Simulation summary

DFT-PBEsol gives SrTiN2 (P4/nmm) (at 20 GPa) a mean atomic volume of 12.6 Å³ per atom. vdW-DF-C09 gives CsKSe₂Zn (P4̄m2, tetragonal) a heat of formation of -0.67 eV/atom. SCAN predicts that ClF3 (Cmc21) has a calculated bandgap energy of 3.00 eV. GW (G₀W₀@PBE) predicts that Sc2InN3 (I4/mmm) (-2.25% uniaxial strain along [001], other dimensions held) has a calculated lowest direct band-gap energy E_dir of 1.467 eV. DFT-PBEsol gives VS₂ (vanadium disulfide) (P4₂/mnm, tetragonal) a mean atomic volume of 16.8 Å³ per atom. MACE-MPA-0 (machine-learned potential) gives Mn₃GaN (manganese gallium nitride) (Pm3̄m, cubic) (+1.5% (001) biaxial strain) a ΔE vs. the undeformed cell of 3.741 meV/atom and a direction-averaged in-plane stress σ_ip (positive for tension) of 3.543 GPa. DFT-PBE predicts that GeSi (P1, triclinic) (under 2.5 GPa pressure) (remark: without LO-TO splitting) has a highest-frequency Γ mode without LO–TO splitting of 453 cm^-1. In experiments on Si0.5Ge0.5 (diamond-type random alloy, Fd-3m), the highest zone-centre phonon is 490 cm⁻¹ (film, 300 K, Raman scattering). DFT-r2SCAN gives Cu₂GaInO₄ (C2/m, monoclinic) (uniaxial strain ε = +2% along [001]) (remark: doubtful) a harmonic mean of the directional hole effective masses of 2.549 m₀. MEAM (force field) predicts that Co₄Fe₉Mn₃ (Pmmm, orthorhombic) (uniaxial strain ε = -0.75% along [001]) has a mean atomic volume of 11.7 Å³ per atom. DFT-PBE predicts that PdCo (P-3m1) (-1% biaxial strain in the (0001) plane) (remark: not the ground state; doubtful: the average over energy may be far from the value at the Fermi level itself, and can even change the other way) has a density of states within about 0.4 eV of the Fermi energy of 1.042 states/eV per atom. DFT-PBE predicts that CoNiRu₂Si₈ (P2/m, monoclinic) has a mean atomic volume of 14.2 Å³ per atom. rev-vdW-DF2 gives CuO₆Sn₅ (P4mm, tetragonal) a mean atomic volume of 17.1 Å³ per atom. DFT-PBEsol predicts that InIr₄LiO₈ (F4̄3m, cubic) has a calculated bandgap energy of 0.00 eV. DFT-HSE06 predicts that stannite Cu₂HgSe₄Sn has a calculated lowest direct band-gap energy E_dir of 0.315 eV. In experiments on it, the band gap is 0.17 eV (tetragonal). PET-OMat-S (machine-learned potential) predicts that Cd₃Hg₃Se₈Zn₂ (Cmm2, orthorhombic) (+1.6% (001) biaxial strain) has a min. optical phonon freq. at Γ (imag. as negative) of 23.13 cm^-1. DFT-PBEsol gives Al₂Ga₃InN₆ (P4̄m2, tetragonal) (-0.75% (110) biaxial strain) a calculated bandgap energy of 1.40 eV. DFT-PBEsol gives AuCoNbY (Amm2, orthorhombic) (uniaxial strain ε = -1.5% along [001]) a density of states within about 0.2 eV of the Fermi energy of 0.544 states/eV per atom, an average electron speed at the Fermi level of 3.354 10⁵ m/s, a ΔE vs. the undeformed cell of 0.730 meV/atom and a longitudinal stress in uniaxial tension (+) or compression (−) of -0.743 GPa. AM05 gives fcc cadmium a K_0 of 65 GPa. When Cd (P63/mmc) is measured, the bulk modulus is 46.7 GPa (298 K, isothermal). DFT-PBEsol predicts that B₈MoNbZr₂ (Pmmm, orthorhombic) has a ρ_calc of 6.719 g/cm3, an avg. NN distance r_NN of 2.017 Å, a unit-cell parameter a of 3.116 Å, a b lattice parameter of 5.391 Å, a unit-cell parameter c of 6.737 Å and an average Nb-site bond length (12 nearest neighbors) of 2.423 Å. SCAN predicts that Lu₂NbO₈Ta (P2, monoclinic) (uniaxial strain ε = -2.25% along [100]) (remark: doubtful) has an electron effective mass of 2.68 m₀. DFT-PBE gives Sn₃Ti₅ (P6₃/mcm, hexagonal) ((0001) in-plane biaxial strain of +2.4%, no out-of-plane cell relaxation) a density of states within about 0.4 eV of the Fermi energy of 1.005 states/eV per atom, a ΔE vs. the undeformed cell of 17.94 meV/atom and a direction-averaged in-plane stress σ_ip (positive for tension) of 6.153 GPa. DFT (LDA) predicts that SnSiGe2 (P-4m2) (+1% biaxial strain in the (001) plane) has a ΔE vs. the undeformed cell of 1.651 meV/atom and a direction-averaged in-plane stress σ_ip (positive for tension) of 1.075 GPa. SevenNet-l3i5+D3(BJ) (machine-learned potential) predicts that CdInO₄Sc (R3m, rhombohedral) (+2.4% (0001) biaxial strain) has a mean atomic volume of 14.3 Å³ per atom. GFN1-xTB (tight binding) predicts that B2 lead selenide has a mean atomic volume of 22.7 Å³ per atom. When PbSe (Fm-3m) is measured, the volume is 28.45 Å³/atom (120 K, diffraction). DFT-PBE gives InN₈Sc₆Y (C2/m, monoclinic) (under 12 GPa pressure) a longest Sc bond length in the first coordination shell of 2.284 Å and a ΔV/V_0 of -5.549 %. rigid-ion Morse (force field) gives α-LiAlO2 (R-3m) an elastic stiffness constant C44 of 77.45 GPa, a Hill-averaged Poisson ratio of 0.261, an aggregate compressional wave velocity V_P of 9.775 km/s, a polycrystalline transverse sound velocity of 5.561 km/s and an elastic Debye temperature θ_D of 922.4 K. As measured, LiAlO2 (phase not stated) has a Debye temperature of 676 K (calorimetric, low-temperature heat capacity). DFT-PBEsol gives edgarbaileyite (Hg₆O₇Si₂) (uniaxial strain ε = -1% along [010]) an electron effective mass of 0.43 m₀. PET-OMAD-S (machine-learned potential) predicts that In₂O₈PV (Amm2, orthorhombic) (+2.4% (001) biaxial strain) has a mean atomic volume of 13.2 Å³ per atom. DFT-PBEsol gives GeO₄Te (Cmmm, orthorhombic) (under 5 GPa pressure) a longest Ge bond length in the first coordination shell of 1.953 Å and a ΔV/V_0 of -2.454 %. DFT (LDA) predicts that TiO2 (P42/nmc) has a mean atomic volume of 9.3 Å³ per atom. In experiments on TiO2 (P42/mnm), the volume is 10.41 Å³/atom (diffraction). GFN1-xTB (tight binding) predicts that SiSn (R3m, rhombohedral) (-1.5% (0001) biaxial strain) has a ΔE vs. the undeformed cell of 3.684 meV/atom and a direction-averaged in-plane stress σ_ip (positive for tension) of -1.405 GPa. DFT-PBE predicts that CuO (P42/mmc) (+2.4% uniaxial strain along [001]) has a mean ε_trans of -1.029 %.